[r²SCAN] CrB-type AlHf (110) surface, 6.2 Å thick layer: mean nearest-neighbor separation = 2.727 Å, film thickness (nucleus to nucleus) = 4.662 Å, shortest nearest-neighbor distance = 2.638 Å
[r2SCAN+rVV10] La3NiSi3 (Imm2), (010) surface, 6.5 Å film: D(E) averaged from about 0.2 eV below to about 0.2 eV above E_F = 1.156 states/eV per atom
[optB86b-vdW] HfCuNS (No. 166), As substituting for S (As_S), 1 of 8 replaced: calculated maximum bandgap in the neighbourhood of the Fermi energy = 0.382 eV, calculated E_gap (HOMO-LUMO) = 0.000 eV
[r2SCAN+SOC] L12 TiPt3 (Pm-3m), Hf substituting for Pt, 1 in 24 (remark: doubtful): D(E) averaged from about 0.4 eV below to about 0.4 eV above E_F = 0.606 states/eV per atom
[GGA-PBEsol] AlZnAu2Mg (No. 156): compression modulus = 101 GPa
[r²SCAN] Mo8Nb2Hf (001) surface (No. 12), 20.6 Å thick layer: mean nearest-neighbor separation = 2.685 Å, film thickness (nucleus to nucleus) = 19.68 Å, shortest nearest-neighbor distance = 2.481 Å
[r2SCAN+D3(BJ)] Sc2Se3 (Fddd): calculated bandgap = 0.98 eV; vs experimental value: band gap 2.13 eV
[r²SCAN] In2NiPd (No. 225), neutral vacancy on the Ni sublattice (V_Ni), 32-atom simulation cell: average outward relaxation of the first-neighbor shell around the defect = -0.005 Å, max. displacement of host atoms = 0.005 Å
[r2SCAN+SOC] TlKS (100) surface (No. 11), 11.1 Å thick layer: EA = 1.73 eV
[HSE] wurtzite CdSe (P63mc), Lu substituting for Cd, 1 in 18 (remark: doubtful: it includes the strain energy of another functional's geometry): ΔE_sub = -1.40 eV
[r2SCAN+SOC] TiTa2Ru4Al (R-3m) (remark: doubtful: it includes the strain energy of another functional's geometry): E_form = -0.73 eV per atom
[HSE] TlCl (001) surface (No. 225), 12.7 Å thick layer: VBM depth below vacuum = 6.09 eV
[r2SCAN+SOC] NiPt2HfSi4 (No. 6), Ge substituting for Si (Ge_Si) (next to 2 Ni), 1 of 16 replaced: D(E) averaged from about 0.4 eV below to about 0.4 eV above E_F = 0.346 states/eV per atom
[MACE-MPA-0 (machine-learned potential)] Heusler Ru2MnSb, Fe substituting for Mn (Fe_Mn), 1 of 8 replaced: ΔE_sub = 0.46 eV
[GGA-PBEsol] NiRu2 (No. 63): E_form = 0.05 eV per atom
[GGA-PBEsol] Mo5Ti2Ta2 (No. 42): E_form = -0.11 eV per atom
[SCAN0] IrAsSe (No. 198): lowest photon energy hν with α ≥ 10 μm⁻¹ = 3.557 eV, reflectance at 589 nm = 32.86 %, n(589 nm) = 3.686, imaginary part of the refractive index at 589 nm = 0.000, n(193 nm) = 2.761, imaginary part of the refractive index at 193 nm = 3.078
[r²SCAN] Ge5Se6 (C2/m): D(E) averaged from about 0.4 eV below to about 0.4 eV above E_F = 0.382 states/eV per atom
[HSE] AlScY2O6 (No. 12), S substituting for O (S_O) (3-fold site), 1 of 36 replaced: length of lattice vector a = 9.425 Å, unit cell dimension b = 5.392 Å, unit-cell parameter c = 5.396 Å, average nearest-neighbor distance at the 3-coordinate dopant site = 2.407 Å, lattice volume change on a per-atom basis = 2.419 %
[DFT-LDA] Ta2CSb2 (No. 166), 2D slab, thickness 1 layer (remark: doubtful): E_vac − E_F = 4.66 eV
[r2SCAN+D3(BJ)-ATM] ScCu5 (F-43m), neutral Sc vacancy, 48-atom cell: D(E) averaged from about 0.4 eV below to about 0.4 eV above E_F = 0.510 states/eV per atom
[GGA-PBEsol] LuSeO3F (010) surface (No. 11), 6.9 Å thick layer: VBM depth below vacuum = 6.77 eV
[r²SCAN] InHf2N (No. 160): length of lattice vector a = 3.228 Å, unit-cell parameter c = 22.30 Å
[PET-OMat-S (machine-learned potential)] Nb5Ni (Cmmm): volume = 17.1 A^3/atom; vs experimental value: Nb5Ni (Fd-3m): volume 16.44 Å³/atom (diffraction)
[PBEsol+D3(BJ)] GaInSe2 (No. 25), 2D slab, 2 ML: calculated bandgap = 1.16 eV
[DFT-LDA] Mn2CaAs2 (No. 164): calculated E_gap (HOMO-LUMO) = 0.000 eV
[r2SCAN+rVV10] stannite CdCu2SiTe4, Bi substituting for Cd (Bi_Cd), 1 of 4 replaced (remark: doubtful): net magnetic moment of the simulation cell (spin only) = 0.290 μB, largest local spin magnetic moment μ_spin = 0.085 μB
[SCAN+rVV10] Mg2TaPd9 (P4/mmm), In substituting for Mg, 1 in 8: D(E) averaged from about 0.4 eV below to about 0.4 eV above E_F = 0.652 states/eV per atom
[r2SCAN+SOC] PdRh4Ta5 (101) surface (No. 123), 8.4 Å thick layer: E_vac − E_F = 4.11 eV
[DFT-LDA] pyrite-type PbO2 (001) surface, 8.1 Å thick layer: EA = 7.38 eV
[r2SCAN+SOC] Nb3ZrCN3 (11-20) surface (No. 156), 6.1 Å thick layer (remark: doubtful: it includes the strain energy of another functional's geometry): surface energy γ = 2.73 J m-2
[optPBE-vdW] CoNi2Zn (P4/mmm), (110) surface, 7.1 Å film: magnetic moment = 0.60 μB/atom